First-principles data

Experiment gives TiO2 (P42/mnm) an ionisation energy of 8 eV ((110) face). The (100) surface of rutile titanium dioxide (film 9.2 angstroms in thickness) was studied in HSE03, where its ionization potential equals 8.70 eV.

Within GGA-PBEsol, the (100) surface of LaCuOSe (lanthanum copper oxyselenide) (P4/nmm, no. 129) (film 4.1 angstroms in thickness) is found to have an ionization potential of 4.07 eV.

The (11-20) surface of Mg2ZnO3 (P-3m1) (7.5 Å film) was studied in HSE, where its ionization potential equals 5.46 eV.

As measured, AlAs (F-43m) has an ionisation energy of 6 eV. Within HSE06@PBE, the (110) surface of zinc-blende aluminum arsenide (film 10.0 angstroms in thickness) is found to have an ionization potential of 5.74 eV.

Within LDA, a two-dimensional crystal of GaInSSe (P6₃mc, no. 186) (2 layers thick) (remark: doubtful) is found to have an ionization potential of 5.46 eV.

The (100) surface of LiC (Immm, no. 71) (film 10.9 angstroms in thickness) was studied in LAK, where its ionization potential equals 6.32 eV.

Within PBE+D3(BJ), a sheet of Bi2SeS2 (Pm) (2 layers) (remark: doubtful) is found to have an ionization potential of 6.08 eV.

Experiment gives MgO (Fm-3m) an ionisation energy of 9.1 eV (UPS). Within HSE06@PBE, the (001) surface of MgO (magnesium oxide) (Fm3̄m, no. 225) (film 12.5 angstroms in thickness) is found to have an ionization potential of 6.48 eV.

In the lab, SiO2 (amorphous) shows an ionisation energy of 9.4 eV. Within GGA-PBEsol, the (0001) surface of quartz (silica) (P3₂21, no. 154) (film 9.1 angstroms in thickness) is found to have an ionization potential of 8.36 eV.

Within PBE+D3, a sheet of In4Se3S (Cm) (2 layers) (remark: doubtful) is found to have an ionization potential of 5.66 eV.

Within RPBE, the (110) surface of YSc2N3 (I4/mmm) (9.3 Å film) is found to have an ionization potential of 2.71 eV.

Within PBE+D4, the (112̄0) surface of GaAl₂NP₂ (P3m1, no. 156) (film 5.5 angstroms in thickness) is found to have an ionization potential of 5.34 eV.